First-principles data

According to GW (G0W0@r²SCAN), AgGa3As2Se2 (space group P-4m2) has a computed smallest valence-to-conduction band separation at the same k-point of 1.07 eV, a computed band gap with SOC of 1.01 eV and a computed lowest direct bandgap including spin-orbit interaction of 1.01 eV. At the G0W0@PBE level, kesterite-type copper zinc tin sulphide (single point on the r2SCAN geometry) shows a computed smallest valence-to-conduction band separation at the same k-point of 1.00 eV. At the G0W0@HSE06 level, orthorhombic Cu2MgSiS4 (space group Pmn21) (single point on the r2SCAN geometry) shows a computed smallest valence-to-conduction band separation at the same k-point of 3.57 eV. In the lab, it shows a band gap of 3.2 eV (powder, UV/Vis/NIR diffuse reflectance). At the GW (G0W0@HSE06) level, monoclinic cobalt diarsenide shows a computed smallest valence-to-conduction band separation at the same k-point of 0.57 eV, a computed band gap with SOC of 0.44 eV and a computed lowest direct bandgap including spin-orbit interaction of 0.57 eV. When it is measured, the band gap is 0.35 eV (thermal gap, approximate). At the HSE level, tenorite (copper monoxide) shows a computed smallest valence-to-conduction band separation at the same k-point of 2.81 eV. According to GW (G0W0@r²SCAN), chalcopyrite zinc tin nitride has a computed smallest valence-to-conduction band separation at the same k-point of 1.12 eV, a computed band gap with SOC of 1.11 eV and a computed lowest direct bandgap including spin-orbit interaction of 1.11 eV. According to r²SCAN+U, monoclinic BaYCr2O8 (space group C2) has a computed smallest valence-to-conduction band separation at the same k-point of 0.31 eV. According to GW (G0W0@r²SCAN), AgCd2InS4 (space group Cm) has a computed smallest valence-to-conduction band separation at the same k-point of 1.52 eV, a computed band gap with SOC of 1.51 eV and a computed lowest direct bandgap including spin-orbit interaction of 1.51 eV. At the r²SCAN+rVV10 level, hexagonal Sr5P3 (space group P63/mcm) shows a computed smallest valence-to-conduction band separation at the same k-point of 0.85 eV. At the G0W0@r²SCAN level, tetragonal KAg2SbS4 (space group I-42m) (geometry optimized at the r²SCAN+rVV10 level) shows a computed smallest valence-to-conduction band separation at the same k-point of 2.47 eV. At the G0W0@PBE level, monoclinic KCu3S2 (space group C2/m) (single point on the r2SCAN geometry) shows a computed smallest valence-to-conduction band separation at the same k-point of 1.44 eV. Experiment gives it a band gap of 1.46 eV (powder, UV-vis absorption). At the r²SCAN level, monoclinic Rb5UO6 (space group C2/m) shows a computed smallest valence-to-conduction band separation at the same k-point of 0.26 eV and a computed band gap with SOC of 0.14 eV. According to GW (G0W0@r²SCAN), tetragonal HfZr2Ni4Bi4 (space group I-42m) has a computed smallest valence-to-conduction band separation at the same k-point of 1.14 eV, a spectral weight of the quasiparticle peak at the VBM of 0.75, a Z factor at the conduction band edge of 0.72, a computed band gap with SOC of 0.59 eV and a computed lowest direct bandgap including spin-orbit interaction of 0.97 eV. At the HSE level, orthorhombic CsMgPuTe3 (space group Cmcm) shows a computed smallest valence-to-conduction band separation at the same k-point of 1.79 eV. According to GW (G0W0@r²SCAN), monoclinic Cu3PSe3S (space group Cm) has a computed smallest valence-to-conduction band separation at the same k-point of 1.10 eV, a computed band gap with SOC of 1.00 eV and a computed lowest direct bandgap including spin-orbit interaction of 1.08 eV. According to GW (G0W0@r²SCAN), orthorhombic SrYCuSeS2 (space group Cmcm) has a computed smallest valence-to-conduction band separation at the same k-point of 2.67 eV, a computed band gap with SOC of 2.55 eV and a computed lowest direct bandgap including spin-orbit interaction of 2.66 eV. At the G0W0@HSE06 level, tetragonal lanthanum copper oxytelluride (LaCuOTe) (space group P4/nmm) (single point on the r2SCAN geometry) shows a computed smallest valence-to-conduction band separation at the same k-point of 2.74 eV. In experiments on LaCuOTe (P4/nmm), the band gap is 2.4 eV (powder, optical measurement). At the GW (G0W0@r²SCAN) level, orthorhombic TlCuThSe3 (space group Cmcm) shows a computed smallest valence-to-conduction band separation at the same k-point of 2.70 eV, a computed band gap with SOC of 2.52 eV and a computed lowest direct bandgap including spin-orbit interaction of 2.67 eV. At the r²SCAN+rVV10 level, BaAg2AsS4 (space group I222) shows a computed smallest valence-to-conduction band separation at the same k-point of 0.23 eV. At the GW (G0W0@r²SCAN) level, monoclinic Cu2CdSiTeSe3 (space group Cm) shows a computed smallest valence-to-conduction band separation at the same k-point of 1.40 eV, a computed band gap with SOC of 1.33 eV and a computed lowest direct bandgap including spin-orbit interaction of 1.33 eV. At the HSE level, cubic Ra2YbNbO6 (space group Fm-3m) shows a computed smallest valence-to-conduction band separation at the same k-point of 4.54 eV. At the G0W0@r²SCAN level, tetragonal CsAg5Te3 (space group P42/mnm) (geometry optimized at the r²SCAN+rVV10 level) shows a computed smallest valence-to-conduction band separation at the same k-point of 0.56 eV. According to GW (G0W0@r²SCAN), BaCu2Te2 (space group Pnma) has a computed smallest valence-to-conduction band separation at the same k-point of 1.39 eV, a computed band gap with SOC of 1.29 eV and a computed lowest direct bandgap including spin-orbit interaction of 1.29 eV. At the GW (G0W0@r²SCAN) level, hexagonal YZn3N3 (space group P63/mmc) shows a computed smallest valence-to-conduction band separation at the same k-point of 2.02 eV, a computed band gap with SOC of 2.00 eV and a computed lowest direct bandgap including spin-orbit interaction of 2.00 eV. According to evGW0, monoclinic Ba2ZnV2O8 (space group P21/c) (single point on the r2SCAN geometry) has a computed smallest valence-to-conduction band separation at the same k-point of 6.26 eV. At the G0W0@r²SCAN, plus r²SCAN's shift by spin-orbit coupling level, ceria (ceric oxide) (space group Fm-3m) (single point on the r2SCAN geometry) shows a computed smallest valence-to-conduction band separation at the same k-point of 3.29 eV. In the lab, it shows a smallest direct gap of 3.27 eV (cubic fluorite, powder, UV-vis absorption). At the r²SCAN+U+rVV10 level, monoclinic Fr2Fe2Cl7 (space group Cm) shows a computed smallest valence-to-conduction band separation at the same k-point of 1.41 eV and a computed band gap with SOC of 1.40 eV. At the r²SCAN+U level, orthorhombic samarium nickel oxide (SmNiO3) (space group Pnma) (remark: 4f levels left out) shows a computed smallest valence-to-conduction band separation at the same k-point of 0.46 eV. According to GW (G0W0@r²SCAN), orthorhombic AgCu2PS4 (space group Pmn21) has a computed smallest valence-to-conduction band separation at the same k-point of 2.51 eV, a computed band gap with SOC of 2.39 eV and a computed lowest direct bandgap including spin-orbit interaction of 2.50 eV. At the HSE level, orthorhombic FeBON (space group Pmc21) shows a computed smallest valence-to-conduction band separation at the same k-point of 2.56 eV. According to r²SCAN, orthorhombic Ba3AlO4 (space group Pnma) has a computed smallest valence-to-conduction band separation at the same k-point of 1.04 eV. According to GW (G0W0@HSE06), tetragonal Bi2ZnO6 (space group P42/mnm) has a computed smallest valence-to-conduction band separation at the same k-point of 0.95 eV, a spectral weight of the quasiparticle peak at the VBM of 0.72 and a Z factor at the conduction band edge of 0.79. Experiment gives it an optical gap of 1.53 eV (diffuse reflectance).